Calculated properties

IrAl (P3m1) by rSCAN => volume 14.3 Å³ per atom
CoPtSe4 (P2/m), -1.5% uniaxial strain along [010] by rVV10 => volume 20.1 Å³ per atom
MoRh6Si (P4/mmm, tetragonal) by HSE06 => volume 13.4 Å³ per atom
Zn2SnGeBi4 (I-4, tetragonal) by PBEsol => volume 32.6 Å³ per atom
InSn (Fddd, orthorhombic) by PBEsol => volume 26.1 Å³ per atom
Nb2AuC (R3m) by HSE12s => volume 14.8 Å³ per atom
Mg3ZnO2S2 (C2) by MACE-MPA-0 (machine-learned potential) => volume 16.7 Å³ per atom
Li2CdSiS2Te2 (Fmm2, orthorhombic) by PBEsol => volume 24.5 Å³ per atom
HfZrO4 (Pmmn, orthorhombic) by PET-MAD-S 1.6+D3(BJ) (machine-learned potential) => volume 11.1 Å³ per atom
Cd3Zn2S5 (R3m, rhombohedral) by Stillinger-Weber (force field) => volume 22.6 Å³ per atom
ScAl3N4 (Amm2, orthorhombic), at 4 GPa by LAK => volume 11.3 Å³ per atom
Zr2NbCo2 (Immm, orthorhombic), +2.4% biaxial strain in the (001) plane by MACE-MPA-0 (machine-learned potential) => volume 17.4 Å³ per atom
RbKNaSb (P6_3mc, hexagonal) by r²SCAN => volume 39.6 Å³ per atom
Sr2AsCl (R-3m), +3% biaxial strain in the (0001) plane by vdW-DF2 => volume 34.1 Å³ per atom
Ga2AlP2As (I-4m2, tetragonal), at 3 GPa by PBEsol => volume 20.3 Å³ per atom
ZrPtZn2 (F-43m) by LDA => volume 15.4 Å³ per atom
La2S2Se (Immm, orthorhombic) by SCAN+rVV10 => volume 32.9 Å³ per atom
Mg3Y2Hf (P4/mmm, tetragonal) by HSE06 => volume 25.4 Å³ per atom
Cs3TlF4 (R3m, rhombohedral), -1% biaxial strain in the (0001) plane by PET-MAD-S 1.6 (machine-learned potential) => volume 26.1 Å³ per atom
Tl2NiBr5 (I4mm, tetragonal) by HSE06 => volume 33.9 Å³ per atom
Sn2S3 (P-3m1, trigonal) by LDA => volume 22.3 Å³ per atom [experimental value: Sn2S3 (Pnma): volume = 23.34 Å³/atom (diffraction)]
PbS2 (Pnnm, orthorhombic) by optB88-vdW => volume 29.3 Å³ per atom
Ba2NF (R-3m) by PET-MAD-S 1.6 (machine-learned potential) => volume 23.2 Å³ per atom
MoW3O12 (Pm, monoclinic), +0.8% biaxial strain in the (001) plane by PET-MAD-S 1.6 (machine-learned potential) => volume 14.1 Å³ per atom